InB₆As₇ (space group R3) was studied in PBEsol+D3, where its atomic volume equals 15.4 Å3/atom. Within r2SCAN, BeSe (space group P63/mmc) (at 4 GPa) is found to have a hole eff. mass (directional harmonic avg.) of 0.396 m₀. Hg₄STe₃ (space group P3m1) was studied in PET-OMat-S (machine-learned potential), where its frequency of the lowest Γ-point optical mode (negative values denote imaginary frequencies) equals 17.58 cm⁻¹. Within MS-PBEl, CoPd₂IrGe₈ (space group C2) is found to have a density of states within about 0.4 eV of the Fermi energy of 0.308 states/eV per atom. SrZn₃Ga (space group I4mm) ((110) plane strained biaxially by +0.75%) was studied in PET-OMAD-S (machine-learned potential), where its atomic volume equals 19.7 Å3/atom. TiGeO₄ (space group I-4) was studied in GW (G₀W₀@HSE06), where its calculated smallest valence-to-conduction band gap at the same k-point equals 7.759 eV and its median of the energy distribution of optical transitions equals 12.25 eV. NaLi₂Rh₃S₆ (space group R-3) was studied in PBEsol, where its calculated VBM–CBM gap equals 0.86 eV. Within optB88-vdW, HfNb₃In₂ (space group P1) ((001) plane strained biaxially by -1%) is found to have a calculated VBM–CBM gap of 0.00 eV. Ti₂ZrMoSe₈ (space group P2/m) was studied in mBEEF (remark: doubtful: it includes the strain energy of another functional's geometry), where its ΔH_f equals -0.96 eV/atom. Within PET-OMat-S+D3(BJ) (machine-learned potential), Cs₂NaVClF₅ (space group I4mm) is found to have an atomic volume of 19.4 Å3/atom. Within PBEsol+SOC, Fe₂Pt₂PdNi (space group P4mm) is found to have a calculated VBM–CBM gap of 0.00 eV. Within PBEsol, BaCa₃Se₄ (space group I4/mmm) is found to have an atomic volume of 28.3 Å3/atom. S (space group P2₁/c) (at p = 2 GPa) was studied in r²SCAN+D3(BJ) (remark: doubtful), where its electron effective mass m* equals 1.21 m₀. Within PBEsol, InAl₄As₄Sb (space group R3m) ((0001) plane strained biaxially by +0.5%) is found to have a hole eff. mass (directional harmonic avg.) of 0.212 m₀, a strain-induced change in total energy of 0.514 meV per atom and an average in-plane normal stress (+ tensile, − compressive) of 0.667 GPa. Within SevenNet-l3i5 (machine-learned potential), tetragonal scheelite BiVO4 (space group I41/a) (+0.8% biaxial strain in the (001) plane) is found to have an atomic volume of 13.2 Å3/atom. When unstrained BiVO4 (Pbcn) is measured, the volume is 13.51 Å³/atom (diffraction). Within sX-LDA, NbNO₅ (space group P4/nmm) is found to have a calculated smallest valence-to-conduction band gap at the same k-point of 4.182 eV. B20 CoSi was studied in PBEsol, where its ΔH_f equals -0.74 eV/atom. In the lab, CoSi (P213) shows a formation enthalpy of -24 kcal/mol, or -0.52 eV/atom (FeSi type). Within r2SCAN, Ge₂STe (space group Pmc2₁) (remark: doubtful: it relaxed to a cell whose proportions differ from the given one's by over 8%) is found to have an atomic volume of 25.7 Å3/atom. Within PBEsol, SrIr₃Ga₂ (space group P6/mmm) ([1-100]–[11-20] shear strain: +3.38%) (remark: doubtful) is found to have a density of states within about 0.2 eV of the Fermi energy of 0.528 states/eV per atom. Within PBEsol, Zr₃Mo₁₃ (space group Amm2) is found to have a density of states within about 0.4 eV of the Fermi energy of 0.660 states/eV per atom. PbPtO3 (space group Cmcm) was studied in PBEsol (remark: doubtful: two programs disagree under PBEsol), where its bulk modulus equals 129 GPa. Cu₂CoCl₄ (space group I-42m) was studied in PBEsol+SOC, where its maximum spin magnetic moment on a single atom equals 2.314 μ_B and its largest magnitude of the atomic orbital moment μ_L equals 0.178 μ_B. Ga₅Al₂As₅Sb₂ (space group R3m) was studied in PET-OMAD-S+D3(BJ) (machine-learned potential), where its polycrystalline shear modulus in the Voigt-Reuss-Hill approximation equals 34.09 GPa, its Young's modulus E in the Hill approximation equals 86.78 GPa, its C11 equals 113.0 GPa, its C12 equals 39.40 GPa, its C13 equals 34.80 GPa and its C33 equals 129.2 GPa. Zr₄NbGa₃ (space group I4/mmm) was studied in r2SCAN, where its density ρ equals 7.241 g/cm³, its average nearest-neighbor distance ⟨d_NN⟩ equals 2.871 angstrom, its unit-cell parameter a equals 4.722 angstrom, its unit-cell parameter c equals 13.72 angstrom and its average of the 14 shortest interatomic distances from the Zr site equals 3.112 angstrom.